[PBE] Al3N2P [Imm2]: elastic Debye temperature θD = 738.1 K
[LDA] (11-20) ordered HgS0.5Se0.5 surface [P3m1], thickness t = 8.7 Å: ionization potential = 5.85 eV
[r²SCAN+D3(BJ)] ordered Sn0.4Si0.1Ge0.5 [R3m], substitutional N on the Ge site (N_Ge) (next to 3 Ge and 1 Sn), 6.67% N substitution: DOS within ~0.4 eV of EF = 0.165 states/eV per atom
[vdW-DF] (001) MoAlB MAB phase surface, thickness t = 4.6 Å (remark: doubtful: it includes the strain energy of another functional's geometry): E_surf = 2.56 J m-2
[PET-OMAD-S+D3(BJ) (machine-learned potential)] WMoS2Te2 [Cm]: bulk modulus K = 66 GPa
[PBEsol] ordered Sn0.125Si0.875 [Pm], neutral Sn vacancy (V_Sn), Sn-rich growth conditions, 32-atom supercell, -1% in-plane biaxial strain, (001)-oriented (hexagonal parent {10-10}): defect formation energy = 2.08 eV
[r²SCAN+D4] α-MgH2 [P42/mnm], (001) surface, 18.0 Å film (remark: doubtful: it includes the strain energy of another functional's geometry): E_surf = 0.85 J m-2
[r²SCAN] S-phase MgCuAl2: DOS within ~0.4 eV of EF = 0.245 states/eV per atom
[PBEsol] SrCuFeO3 [Amm2], (010) surface, 7.9 Å film: E_surf = 0.71 J m-2
[PBE] ordered In0.5Ga0.5P [P3m1]: calculated smallest direct gap = 0.494 eV; vs measured: In0.5Ga0.5P (alloy, F-43m): band gap = 1.9 eV (298 K, direct, random alloy (disordered Ga/In))
[r²SCAN] Al3As2Sb [P3m1], neutral Al vacancy (V_Al) (site 3 of 6), 48 atoms/cell (remark: doubtful: the moment doesn't fit the electron count, so bands are partly filled on this k-mesh): net spin magnetic moment per cell = 0.778 μB, largest local magnetic moment (spin contribution) = 0.071 μB
[WC] (110) zinc blende InSb surface [F-43m], thickness t = 11.5 Å: ionization potential = 4.42 eV; vs measured: ionisation energy = 4.77 eV (single crystal, (110) face, photoelectric threshold)
[LDA] AgCu [P4/nmm]: calculated VBM–CBM gap = 0.00 eV
[PBE+D3(BJ)] zinc-blende GaAs [F-43m]: Hill shear modulus = 40.52 GPa, isotropic Young's modulus in the Voigt–Reuss–Hill (VRH) scheme = 101.2 GPa, elastic stiffness constant C11 = 105.6 GPa, elastic stiffness constant C12 = 47.66 GPa, elastic stiffness constant C44 = 50.73 GPa, Poisson's ratio (Hill) = 0.248; vs measured: shear modulus = 46.6 GPa, Young's modulus = 119 GPa (single crystal), C11 = 119 GPa (300 K), C12 = 53.4 GPa (300 K), C44 = 59.52 GPa (single crystal, 298 K), Poisson's ratio = 0.24
[PBEsol] ordered Mg0.5Cd0.5Te [P-4m2], substitutional Ag on the Mg site (Ag_Mg), 1 out of 8: a-axis length = 4.572 Å, lattice constant c = 6.432 Å, average distance from the dopant site to its 4 nearest neighbors = 2.733 Å, ΔV_atom/V_atom = -0.644 %
[RPBE] α-PbO2-type GeO2 [Pbcn], (001) surface, 9.6 Å film: ionization potential = 7.39 eV
[r²SCAN] LaYB6C6 [R3m]: DOS within ~0.4 eV of EF = 0.166 states/eV per atom
[r²SCAN] BeAlB [F-43m] (remark: doubtful: it includes the strain energy of another functional's geometry): formation energy from the elements = -0.08 eV per atom
[PBEsol] (110) Li2PdAl surface [F-43m], thickness t = 8.6 Å: E_vac − EF = 3.97 eV
[vdW-DF] ordered Hf0.5Zr0.5S2 [P21/m] (remark: doubtful): CBM effective mass = 0.62 mₑ
[SCAN] CsI3 [Pnma]: calculated smallest direct gap = 2.180 eV; vs measured: band gap = 1.79 eV (single crystal)
[LDA] Zr3Ge3N8 [C2], Ga substituting for Ge (site 2 of 2), 1 in 6: net spin magnetic moment per cell = 0.937 μB, largest local magnetic moment (spin contribution) = 0.070 μB
[PBEsol] In4Al2N5P [Cm], substitutional Ge on the Al site (Ge_Al) (site 2 of 2), 1 out of 4: a-axis length = 18.38 Å, b-axis length = 3.445 Å, lattice constant c = 5.769 Å, average distance from the dopant site to its 3 nearest neighbors = 1.968 Å, ΔV_atom/V_atom = 1.272 %
[rSCAN] NbWSTe3 [P3m1]: DOS within ~0.4 eV of EF = 0.494 states/eV per atom